According to PBE, PbGe [P3m1] has a mean density of states in a window of roughly ±0.4 eV centred on E_F of 0.420 states/eV per atom.
According to PBE, a neutral Al antisite on the Ga site (4-fold site) in AlGa2InO6 [Cm] (30-atom host supercell) has a mean outward relaxation of the nearest neighbours around the defect of -0.077 Å and a maximum host-atom displacement Δr_max of 0.089 Å.
According to PBEsol, a rutile vanadium(IV) oxide(100) slab (t_film = 4.6 Å) has an average distance from each atom to its closest neighbor of 1.790 Å, a slab thickness d between the centres of the outermost atoms of 4.144 Å and a shortest nearest-neighbor distance of 1.787 Å.
At the MACE-MPA-0 (machine-learned potential) level, GeNi2Si [Pmc2_1] shows a G_VRH of 66.93 GPa and a polycrystalline Young's modulus (Hill) of 174.5 GPa.
At the HSE06@PBE level, silicon monophosphide [C2/m] shows a calculated E_g (direct) of 1.608 eV. As measured, SiP (Cmc21) has a band gap of 1.71 eV.
According to r²SCAN, a (0001) film of HfTi3 (about 9 Å thick, with Al for the outermost Hf) has a mean density of states in a window of roughly ±0.2 eV centred on E_F of 1.003 states/eV per atom, a spin polarization near E_F of -0.44 % and a largest local spin magnetic moment μ_spin of 0.872 Bohr magnetons.
At the PBEsol level, In substituting for Sc in rock-salt ScN [Fm-3m] (1 in 16) shows a mean density of states in a window of roughly ±0.4 eV centred on E_F of 0.029 states/eV per atom.
At the PBEsol level, NiPt3Si4 [Pm] shows a mean density of states in a window of roughly ±0.4 eV centred on E_F of 0.270 states/eV per atom.
At the SevenNet-l3i5 (machine-learned potential) level, an As2CoNi(10-10) slab [P-3m1] (t_film = 9.4 Å) shows a surface formation energy of 0.9 J/m².
At the revPBE+D3(BJ) level, a monoclinic gallia(100) slab (t_film = 6.1 Å) shows an E_vac − E_CBM of 4.9 eV. As measured, it has an electron affinity of 4 eV (single crystal, (100) face, photoemission spectroscopy).
According to PBEsol, an Al2NiPt(100) slab [P2_1] (t_film = 14.2 Å) has a workfunction of 4.5 eV.
At the PET-OMat-S (machine-learned potential) level, substitutional Se on the As site (next to 2 Al and 2 Ga) in AlAs2Ga [I-4m2] (1 in every 16 substituted) shows a ΔE_sub of -0.2 eV.